Simulation summary

- monoclinic PbCdTe2O6 (#6): MACE-MPA-0 (machine-learned potential) volume per atom 16.9 Å3/atom
- rhombohedral HfGeSi4N8 (#160), (10-10)-plane biaxial strain: -2%: LDA volume per atom 9.0 Å3/atom
- rhombohedral ordered Sc0.75In0.25N (#166), uniaxial [0001] strain of +0.8%: WC effective mass of electrons 0.40 m0
- trigonal InGa3TeSe3 (#156), (0001)-plane biaxial strain: -2.4%: PBE+D3(BJ) cell parameter a 3.823 Å, cell length c 16.53 Å, calculated density 5.463 g/cm3, average nearest-neighbor distance ⟨d_NN⟩ 2.540 Å, shortest Se–neighbor distance in the first coordination shell 2.490 Å, longest Se bond length in the first coordination shell 2.618 Å
- hexagonal BN, (0001)-plane biaxial strain: -2.4%: r2SCAN+rVV10 volume per atom 8.4 Å3/atom [experimental value: unstrained BN (P63/mmc): volume = 9.04 Å³/atom (diffraction)]
- tetragonal Fe2Ni4GeSi (#123), (001)-plane biaxial strain: -1%: LDA cell parameter a 3.466 Å, cell length c 7.022 Å, calculated density 8.804 g/cm3, average nearest-neighbor distance ⟨d_NN⟩ 2.440 Å, shortest Fe–neighbor distance in the first coordination shell 2.437 Å, longest Fe bond length in the first coordination shell 2.497 Å
- CdZn4S5 (R3m): HSE computed E_g (direct) 2.813 eV [experimental value: CdZn4S5 (alloy, F-43m): band gap = 3.25 eV (film, 190 nm, optical absorption)]
- hexagonal WMoSe2Te2 (#187), +2.4% biaxial (0001) strain at constant perpendicular cell length: LDA strain energy per atom 14.68 meV atom⁻¹, mean biaxial stress (tension positive) 4.581 GPa
- BSb, sheet, -1% biaxial strain in its plane: r²SCAN electron affinity χ 4.19 eV
- MoTiN2 (P4/mmm): PET-OMat-S (machine-learned potential) formation energy -0.94 eV per atom
- rhombohedral manganese bismuth oxide (Mn3BiO8) (#166): r²SCAN maximum site-projected spin moment 2.826 μB
- trigonal cadmium copper sulfide (CdCuS2) (#156): r2SCAN+D3(BJ) N(E) within ~0.2 eV of E_F 0.516 states/eV per atom